Calculations on Cu3BiS3 (P212121) (-3.6% biaxial strain in the (100) plane) with DFT (r2SCAN) yield a computed VBM–CBM gap of 0.55 eV. Experiment gives unstrained Cu3BiS3 (P212121) an optical gap of 1.45 eV (approximate value).
With HSEsol, we obtain for hexagonal IMn2P (P-6m2, no. 187) (remark: not the ground state) a computed VBM–CBM gap of 0.00 eV.
Calculations on Hf3ZrTi2N6 (C2/m) with DFT-PBEsol yield a computed VBM–CBM gap of 0.00 eV.
With rev-vdW-DF2, we obtain for tetragonal Pb2SSe (P4mm, no. 99) a computed VBM–CBM gap of 0.29 eV. Measurements on PbS0.5Se0.5 (alloy, Fm-3m) find a band gap of 0.33 eV (300 K).
Calculations on orthorhombic Ge3N8Zr3 (Imm2, no. 44) (+2% strain along [001], no Poisson relaxation) with HSE06@PBE yield a computed VBM–CBM gap of 1.70 eV.
With rSCAN, we obtain for wurtzite MgTe (P63mc) a computed VBM–CBM gap of 3.14 eV. In experiments on it, the band gap is 3.49 eV (β, wurtzite, direct).
Calculations on orthorhombic CdMgSSe (Pmm2, no. 25) with hybrid DFT (HSE06) yield a computed VBM–CBM gap of 2.71 eV.
Calculations on orthorhombic CoHO2 (Pmn2_1, no. 31) (constrained to the HFeO2 lattice) with DFT (LDA) yield a computed VBM–CBM gap of 0.00 eV.
Calculations on wurtzite beryllium sulfide with GW (G0W0 from PBE) yield a computed VBM–CBM gap of 4.95 eV. In the lab, BeS (F-43m) shows a band gap of 5.5 eV.
With DFT-PBEsol, we obtain for trigonal CrHfSb2 (P-3m1, no. 164) (+2% biaxial strain parallel to (0001), zero out-of-plane strain) a computed VBM–CBM gap of 0.00 eV.
With r2SCAN+rVV10, we obtain for trigonal AsIn4PSb2 (P3m1, no. 156) (ε_biax = -0.75% in the (0001) plane) a computed VBM–CBM gap of 0.00 eV.
Calculations on trigonal indium(III) sulfide (P-3m1, no. 164) (+2% biaxial strain parallel to (0001), zero out-of-plane strain) with DFT-PBEsol yield a computed VBM–CBM gap of 0.43 eV. In experiments on In2S3 (γ, P-3m1), the optical gap is 1.88 eV (300 K, As-doped, absorption).
Calculations on cubic lithium metal (Im-3m, no. 229) with PBEsol+SOC yield a computed VBM–CBM gap of 0.00 eV. Experiment gives it a band gap of 0 eV (bcc, a metal, no gap).
Calculations on trigonal GeSi (P-3m1, no. 164) (ε_biax = -2.4% in the (0001) plane) with GFN1-xTB (tight binding) yield a computed VBM–CBM gap of 0.00 eV. As measured, Si0.5Ge0.5 (alloy, amorphous) has an optical gap of 1.45 eV (film, hydrogenated a-Si,Ge:H, about 50 at.% Ge, glow discharge, Tauc plot).
With DFT-PBEsol, we obtain for galena (lead(II) sulfide) a computed VBM–CBM gap of 0.33 eV. In the lab, PbS (Fm-3m) shows a band gap of 0.41 eV (powder, diffuse reflectance).
Calculations on TaNbCN (P3m1) (-0.5% biaxial strain in the (0001) plane) with DFT-PBE yield a computed VBM–CBM gap of 0.00 eV.